Computed values

compound  symmetry  case  functional  theoretical minimum vertical band gap [eV]  measured
Ga₃InSe₃S  P3m1, No. 156  (0001)-plane biaxial strain: -0.8%  r2SCAN+rVV10  1.294  -
HfSeS  -  freestanding sheet  HSE06@PBE  2.574  -
B₆N₅P  R32, No. 155  at 4 GPa  HSE06@PBE  2.712  -
zinc blende cadmium telluride  -  -  PBE  0.615  band gap 1.45 eV (298 K)
GeBiSbTe4  -  sheet  PW91  0.543  -
chalcopyrite beryllium silicon nitride  I-42d, No. 122  +0.8% uniaxial deformation along [001]  HSE06@PBE  4.941  -
BaSrF₄ (barium strontium fluoride)  P4/mmm, No. 123  under biaxial strain of +2% in the (100) plane, other dimensions fixed  HSE06  8.406  -
Sr₂CaMoO₆ (strontium calcium molybdenum oxide)  Fm-3m, No. 225  -  GW (G0W0@PBE)  3.514  Sr2CaMoO6 (P21/c): optical gap 2.7 eV (at room temperature, from the onset of optical absorption)
cubic ZrO2  Fm-3m  -  LDA  3.774  ZrO2 (monoclinic, P21/c): smallest direct gap 5.3 eV (electron energy loss spectroscopy)
β-lithium aluminium hydride  -  -  PBEsol  3.599  -
MgTiO3  P4mm  on the lattice of MgHfO3  GW (G0W0@PBE)  5.393  unstrained MgTiO3 (geikielite, R-3): band gap 3.7 eV
Li2ZnSnSe4  I-4  +2% biaxial strain in the (001) plane, other dimensions held  GLLB-SC  2.715  unstrained Li2ZnSnSe4 (monoclinic, Pc): band gap 2.0 eV
Sn2SSe3  -  sheet  HSEsol  1.502  -
low quartz (silicon dioxide)  -  -  WC  6.112  SiO2 (P42/mnm): optical gap 8.75 eV (single crystal, 290 K, optical absorption threshold)
WMoSe3Te  P3m1  -1.5% uniaxial strain along [1-100]  PBE+D3(BJ)  1.044  -
chalcopyrite zinc germanium arsenide  I-42d, No. 122  (001)-plane biaxial strain: +1.5%  HSE03  0.696  unstrained ZnGeAs2 (I-42d): band gap 1.15 eV